We ran DFT-r2SCAN on Bi3SbTe6 (R3m, #160) and found that its ΔHf is -0.23 eV atom⁻¹.
When ordered BeSn0.5Si0.5As2 (I-4, #82) is calculated with DFT-r2SCAN, the ΔHf is -0.26 eV atom⁻¹.
We ran DFT-r2SCAN on La8Ir8O23(CO) (Pm) (no spin) and found that its ΔHf is -2.12 eV atom⁻¹.
When Ga3YN4 (Cm, #8) is calculated with r2SCAN+rVV10, the ΔHf is -0.81 eV atom⁻¹.
When Ba16FeSc7Mo8O48 (I4/mmm) is calculated with r2SCANh, the ΔHf is -3.04 eV atom⁻¹.
When IrMn2 (I4/mmm, #139) is calculated with DFT-r2SCAN, the ΔHf is -0.39 eV atom⁻¹.
We ran r2SCAN+rVV10 on CuSe3Br (Pmna, #53) and found that its ΔHf is -0.18 eV atom⁻¹.
When Ga2Ta4C (Pbam, #55) is calculated with DFT-r2SCAN, the ΔHf is -0.38 eV atom⁻¹.
When TaNpO4 (C2/c, #15) is calculated with DFT-r2SCAN, the ΔHf is -3.36 eV atom⁻¹.
We ran DFT-r2SCAN on SrPd2Sb2 (P4/nmm) and found that its ΔHf is -0.83 eV atom⁻¹.
We ran DFT-r2SCAN on NiSc2 (Fd-3m, #227) and found that its ΔHf is -0.32 eV atom⁻¹.
When CaAs3 (C2/m, #12) is calculated with DFT-HSE06, the ΔHf is -0.59 eV atom⁻¹.
When InGaBr4 (P2/c) is calculated with r2SCAN+rVV10, the ΔHf is -0.90 eV atom⁻¹.
We ran r2SCAN+U on Li2CoTi4O4(AsO4)4 (P1) and found that its ΔHf is -2.28 eV atom⁻¹.
When RbTaB2O6 (Pmn21) is calculated with DFT-r2SCAN, the ΔHf is -2.78 eV atom⁻¹.
We ran r2SCAN+rVV10 on C6H10O2N2·H2O (P-1) and found that its ΔHf is -0.45 eV atom⁻¹.
We ran DFT-HSE06 on ordered Hf0.5Ti0.5O2 (Cmmm, #65) and found that its ΔHf is -3.36 eV atom⁻¹. In the lab, HfTiO4 (orthorhombic alpha-PbO2 type, disordered, Pbcn) shows a formation enthalpy of -2034 kJ/mol (powder, 298 K, oxide-melt solution calorimetry with tabulated oxide enthalpies).
When NaCa7V8O16 (C2/m) is calculated with DFT-HSE06, the ΔHf is -2.68 eV atom⁻¹.
When Mo2P3 (C2/m, #12) is calculated with DFT-r2SCAN, the ΔHf is -0.54 eV atom⁻¹.
When Sc2TeO6 (scandium tellurate) (P321, #150) is calculated with DFT-r2SCAN, the ΔHf is -2.70 eV atom⁻¹.
When In15Ag16AsSe16S16 (C2, #5) is calculated with HSEsol, the ΔHf is -0.50 eV atom⁻¹.
We ran r2SCAN+rVV10 on spinel ZnGa2O4 (Fd-3m) and found that its ΔHf is -2.06 eV atom⁻¹.
We ran HSEsol on SnGa8Zn12Cd3Ag8S32 (P1, #1) and found that its ΔHf is -0.75 eV atom⁻¹.
We ran r2SCAN+U on CrSrF4 (I4/mcm, #140) and found that its ΔHf is -3.50 eV atom⁻¹.